{"compound": "AgCu3Co2Sn2", "space_group": "R3m", "method": "MACE-MPA-0 (machine-learned potential)", "energy of formation [eV per atom]": 0.19}
{"compound": "MgPt", "space_group": "Pm-3m", "method": "PBE", "remark": "doubtful: it includes the strain energy of another functional's geometry", "energy of formation [eV per atom]": -0.81, "measured": "MgPt (P213): formation enthalpy -157 kJ/mol (give or take 0.022, at 298 K, by solution calorimetry)"}
{"compound": "InSc5N6", "space_group": "Cm", "method": "PBEsol", "energy of formation [eV per atom]": -1.61}
{"compound": "CaPb2PSb", "space_group": "P3m1", "method": "PBE", "energy of formation [eV per atom]": -0.43}
{"compound": "NaCrNbS4", "space_group": "P2/m", "method": "PBEsol", "remark": "doubtful: it includes the strain energy of another functional's geometry", "energy of formation [eV per atom]": -0.99}
{"compound": "AgFeNiAl", "space_group": "F-43m", "method": "PBEsol", "remark": "doubtful: it includes the strain energy of another functional's geometry", "energy of formation [eV per atom]": 0.01}
{"compound": "Ti5MnSn3", "space_group": "P63/mcm", "method": "PBE", "energy of formation [eV per atom]": -0.33}
{"compound": "wurtzite SiGe", "space_group": "P63mc", "method": "revPBE", "energy of formation [eV per atom]": 0.05}
{"compound": "Mg2H2GeO5", "space_group": "Imm2", "method": "PBE+D3(BJ)", "remark": "doubtful: it includes the strain energy of another functional's geometry", "energy of formation [eV per atom]": -1.91}
{"compound": "Na2Br3", "space_group": "R-3c", "method": "PET-MAD-S 1.6 (machine-learned potential)", "energy of formation [eV per atom]": -1.33}
{"compound": "In5PAs4", "space_group": "R3m", "method": "PBEsol", "energy of formation [eV per atom]": -0.19}
{"compound": "fluorite-type SiO2", "space_group": "Fm-3m", "method": "SevenNet-0 (machine-learned potential)", "energy of formation [eV per atom]": -1.62, "measured": "SiO2 (P3221): formation enthalpy -3.146 eV/atom (298.15 K, CODATA key value)"}
{"compound": "hexagonal MnPtGa", "space_group": "P63/mmc", "method": "PET-OMat-S (machine-learned potential)", "energy of formation [eV per atom]": -0.45}
{"compound": "In2PAs", "space_group": "R3m", "method": "PET-MAD-S 1.6 (machine-learned potential)", "energy of formation [eV per atom]": -0.37}
{"compound": "β-Ge3N4", "space_group": "P63/m", "method": "r2SCAN", "remark": "doubtful: it includes the strain energy of another functional's geometry", "energy of formation [eV per atom]": -0.16, "measured": "Ge3N4 (phase not stated): formation enthalpy -65.3 kJ/mol (298 K)"}
{"compound": "LiPtCu", "space_group": "Imma", "method": "SevenNet-0 (machine-learned potential)", "energy of formation [eV per atom]": -0.37}
{"compound": "BaGeCO", "space_group": "P3m1", "method": "SevenNet-0 (machine-learned potential)", "energy of formation [eV per atom]": -0.60}
{"compound": "HfTe2", "space_group": "P-3m1", "method": "rev-vdW-DF2", "energy of formation [eV per atom]": -0.82}
{"compound": "HfTiO4", "space_group": "I41/a", "method": "SevenNet-0 (machine-learned potential)", "energy of formation [eV per atom]": -3.31, "measured": "HfTiO4 (orthorhombic alpha-PbO2 type, disordered, Pbcn): formation enthalpy -2034 kJ/mol (powder, 298 K, oxide-melt solution calorimetry with tabulated oxide enthalpies)"}
{"compound": "SnSiC2", "space_group": "P3m1", "system": "P3m1 order with 25% unlike pairs", "method": "PBEsol", "remark": "doubtful: it includes the strain energy of another functional's geometry", "energy of formation [eV per atom]": 0.55}
{"compound": "BaCd2S3", "space_group": "Cmmm", "method": "PBEsol", "energy of formation [eV per atom]": -0.91}
{"compound": "Li3Te4TaO12", "space_group": "P1", "method": "PBE", "energy of formation [eV per atom]": -1.60}
{"compound": "Ge2TaAsTe5", "space_group": "P3m1", "method": "optB88-vdW", "energy of formation [eV per atom]": -0.08}
{"compound": "CoCuAl2", "space_group": "P4/mmm", "method": "LDA", "energy of formation [eV per atom]": -0.45}
{"compound": "Sr3Zr3Sn2C2", "space_group": "P-4m2", "method": "RPBE", "energy of formation [eV per atom]": -0.22}
{"compound": "ZrTi2N3", "space_group": "Immm", "method": "PBEsol+SOC", "remark": "doubtful: it includes the strain energy of another functional's geometry", "energy of formation [eV per atom]": -1.86}
{"compound": "Sr2HfTaO6", "space_group": "I4/m", "method": "PBE", "remark": "doubtful: it includes the strain energy of another functional's geometry", "energy of formation [eV per atom]": -3.16}
{"compound": "SnPbSSe", "space_group": "P3m1", "method": "PBEsol", "energy of formation [eV per atom]": -0.43}
{"compound": "ZrCl4", "space_group": "P2/c", "method": "LDA", "remark": "doubtful: it includes the strain energy of another functional's geometry", "energy of formation [eV per atom]": -2.01, "measured": "formation enthalpy -230 kcal/mol (298 K)"}
{"compound": "Ti2Fe4SnC", "space_group": "P4/mmm", "method": "PBE", "energy of formation [eV per atom]": 0.30}
{"compound": "Ga4PAs3", "space_group": "R3m", "method": "LAK", "remark": "doubtful: it includes the strain energy of another functional's geometry", "energy of formation [eV per atom]": -0.49}
{"compound": "ScLaTiAlO6", "space_group": "R3", "method": "LDA", "energy of formation [eV per atom]": -3.55}